Simulation summary

DFT-PBE run on anatase TiO2 [I41/amd, No. 141] finished: calculated band gap = 2.17 eV; vs observed: band gap 3.2 eV (anatase, bulk value)
DFT (LDA) run on Li2 Te4 Zn3 [P-43m, No. 215] finished: V/N = 24.9 Å³/atom
DFT-PBE run on Pt1 Se2 Te2 Ti1 [P3m1, No. 156], 1:1 superlattice (remark: doubtful: it includes the strain energy of another functional's geometry) finished: formation energy per atom = -0.58 eV/atom
DFT-PBE run on BaSrHfSnO6 [F-43m], 1 + 1 superlattice finished: formation energy per atom = -2.81 eV/atom
LAK run on Au1 Cu1 Sn1 [I4/mmm, No. 139] (remark: doubtful: it includes the strain energy of another functional's geometry) finished: formation energy per atom = 0.04 eV/atom
PBE+D3 run on In2 S3, nanosheet finished: formation energy per atom = -0.58 eV/atom
DFT-PBEsol run on In3AlAs2P2 [Cm], 2 + 2 superlattice finished: electron effective mass = 0.05 m_e
DFT-r2SCAN run on Mg3 S1 Se2 [I-4m2, No. 119] (remark: doubtful) finished: hole eff. mass (directional harmonic avg.) = 0.673 m_e
PET-OMAD-S (machine-learned potential) run on W6ReMo [P2/m], 1 + 1 superlattice finished: G_Hill = 112.0 GPa, aggregate Young's modulus Y (VRH) = 298.8 GPa
PBEsol+D3 run on Hg1 S1 Se1 Zn1 [R3m, No. 160], 2:2 superlattice finished: V/N = 23.7 Å³/atom
r2SCAN+D3(BJ) run on SnSSe, sheet, two layers, parallel, Se over Sn finished: adhesion energy between the two layers = 0.259 J m⁻²
rev-vdW-DF2 run on Cl2 Co1, nanosheet, 2L, parallel orientation, Cl eclipsing Cl finished: maximum local spin moment = 2.481 μ_B, adhesion energy between the two layers = 0.160 J m⁻²
SevenNet-0 (machine-learned potential) run on B1 O4 Ta1 [I41/amd, No. 141] finished: V/N = 9.1 Å³/atom; vs observed: volume 8.82 Å³/atom (diffraction)
DFT-PBE run on α-CsSnI3 [Pm-3m] finished: unit-cell edge length a = 6.304 Å, ρ_calc = 4.190 g/cc, average nearest-neighbor distance = 3.413 Å, avg. distance from Cs to its 12 NNs = 4.458 Å; vs observed: a = 6.219 Å (α, cubic perovskite, high-temperature phase, stable above 426 K)
rev-vdW-DF2 run on Cl1 Cr1 P1, nanosheet, 2L, θ = 180°, P atop Cr finished: maximum local spin moment = 2.351 μ_B, adhesion energy between the two layers = 0.315 J m⁻²
Stillinger-Weber (force field) run on Cd3 Se2 Te2 Zn1 [Pm, No. 6] finished: bulk modulus B_0 = 52 GPa